{"compound": "AlZn2SiPSe4", "space_group": "No. 20", "method": "derived from HSE06, and from the study of doping limits (r²SCAN, against HSE06's band edges)", "doping-limit window width [eV]": 0.92}
{"compound": "Al6Zn2Cu3Li3SeS13", "space_group": "No. 1", "method": "HSE06", "magnetic moment per atom [μ_B/atom]": 0.00}
{"compound": "BeLi2O2", "space_group": "No. 33", "method": "HSE06", "calculated E_g [eV]": 7.84}
{"compound": "Ca8Y2Ni16GeSi3", "space_group": "P21/c", "system": "(100) surface", "method": "RPBE", "RPBE E_ads(N2, molecular) [eV]": -0.81}
{"compound": "La2BN3", "space_group": "No. 14", "method": "r2SCAN", "calculated E_g [eV]": 1.60}
{"compound": "Cu5NiGe2", "space_group": "No. 123", "method": "r2SCAN", "cell volume per atom [Å^3/atom]": 12.1}
{"compound": "In4Mg3(14-50) slab", "space_group": "No. 148", "method": "r²SCAN+rVV10", "surface formation energy [J/m2]": 0.54}
{"compound": "Al2In2C", "space_group": "No. 166", "method": "r2SCAN", "mass per unit volume [g/cm3]": 5.94, "E_hull (compound itself excluded from the hull) [meV per atom]": 143, "cohesive energy per atom [eV/atom]": 3.88, "DOS at the Fermi level [per eV per atom]": 0.24}
{"compound": "alpha-cristobalite GeO2", "space_group": "P41212", "system": "(112) surface", "method": "r2SCAN", "surface formation energy [J/m2]": 1.21}
{"compound": "HfSc2CoO6", "space_group": "No. 73", "method": "r²SCAN+U", "modulus of rigidity (G) [GPa]": 72, "E-modulus [GPa]": 191}
{"compound": "CsPrF4", "space_group": "R-3m", "method": "r²SCAN+rVV10", "B_0 [GPa]": 50}
{"compound": "Co4Sc3Cr2V3O16", "space_group": "P2", "system": "(10-1) surface, slab: large", "method": "the study of adsorption in HSE06+D4 (starting from r²SCAN's structures)", "remark": "on one of two sides that nearly tie", "ΔE_ads(CO) at the HSE06-D4 level [eV]": -1.07}
{"compound": "scandium digermanide", "space_group": "No. 63", "method": "r²SCAN+rVV10", "modulus of rigidity (G) [GPa]": 63, "E-modulus [GPa]": 153}
{"compound": "PbZnO2", "space_group": "P3121", "method": "r2SCAN", "B_0 [GPa]": 73}
{"compound": "Be5Cu9AgSi5Te20", "space_group": "No. 82", "method": "r²SCAN+rVV10", "E-modulus [GPa]": 79}
{"compound": "ScSbO3", "space_group": "No. 163", "method": "DD-r²SCANH with spin-orbit coupling", "calculated E_g [eV]": 5.00}
{"compound": "HfN", "space_group": "P63/mmc", "method": "r2SCAN", "mass per unit volume [g/cm3]": 13.75, "E_hull (compound itself excluded from the hull) [meV per atom]": -61, "cohesive energy per atom [eV/atom]": 7.49, "DOS at the Fermi level [per eV per atom]": 0.10, "experiment": "HfN (Fm-3m): cohesive energy 371 kcal/mol, or 8.04 eV per atom; HfN (fcc, Fm-3m): density 13.84 g/cm³ (theoretical density)"}
{"compound": "tetragonal cesium azide", "system": "C substitutional on N", "method": "r²SCAN+rVV10, against HSE06's band edges", "donor ionization energy [eV]": 4.77, "E_A − E_V [eV]": 2.20, "depth of the deepest CTL from the closest band edge [eV]": 2.20, "photon energy at the acceptor emission maximum [eV]": 2.58, "classical capture barrier height in the configuration coordinate diagram [eV]": 2.53}
{"compound": "lead hafnate", "space_group": "No. 161", "method": "r2SCAN", "calculated E_g (direct) [eV]": 3.49, "experiment": "PbHfO3 (perovskite, Pbam): band gap 3.4 eV (optical measurement)"}
{"compound": "ordered K0.5Na0.5S2", "space_group": "No. 122", "method": "r²SCAN+rVV10", "magnetic moment per atom [μ_B/atom]": 0.00}
{"compound": "CsK2Sc9Te12", "space_group": "P-31m", "method": "r²SCAN+rVV10", "modulus of rigidity (G) [GPa]": 25, "E-modulus [GPa]": 63}
{"compound": "Lu6CoV5O24", "space_group": "No. 44", "method": "r²SCAN+U", "maximum local moment m_max [Bohr magnetons]": 2.68, "saturation magnetisation μ_0M_s [T]": 0.00, "FM stabilisation energy against the most favourable competing order [meV per magnetic atom]": -8}
{"compound": "molybdenum dinitride", "space_group": "No. 187", "method": "HSE06", "calculated E_g (direct) [eV]": 1.76}
{"compound": "TiGd3O6", "space_group": "No. 206", "method": "r2SCAN", "modulus of rigidity (G) [GPa]": 55, "E-modulus [GPa]": 148}
{"compound": "Zn8Hf9N18", "space_group": "P3m1", "system": "(21-31) surface", "method": "r2SCAN", "surface formation energy [J/m2]": 1.46}
{"compound": "Al3Pa", "space_group": "No. 221", "method": "r2SCAN", "magnetic moment per atom [μ_B/atom]": 0.00}
{"compound": "Zn3Se2S", "space_group": "No. 9", "method": "r²SCAN+rVV10", "cell volume per atom [Å^3/atom]": 21.4}
{"compound": "Ir24Ge2O3", "space_group": "P-1", "method": "r2SCAN", "mass per unit volume [g/cm3]": 19.13, "E_hull (compound itself excluded from the hull) [meV per atom]": 100, "cohesive energy per atom [eV/atom]": 6.65, "DOS at the Fermi level [per eV per atom]": 0.68}
{"compound": "AlNiCo3Si3", "space_group": "No. 1", "method": "r2SCAN", "magnetic moment per atom [μ_B/atom]": 0.00}
{"compound": "Ga15MnAs15Te", "space_group": "No. 160", "method": "r2SCAN", "mass per unit volume [g/cm3]": 5.25, "E_hull (compound itself excluded from the hull) [meV per atom]": 27, "cohesive energy per atom [eV/atom]": 3.28}
{"compound": "yttrium tantalate(101) slab", "space_group": "No. 141", "method": "r2SCAN", "surface formation energy [J/m2]": 0.91}
{"compound": "InNi3As", "space_group": "No. 187", "method": "r2SCAN", "enthalpy of formation [eV/atom]": -0.18}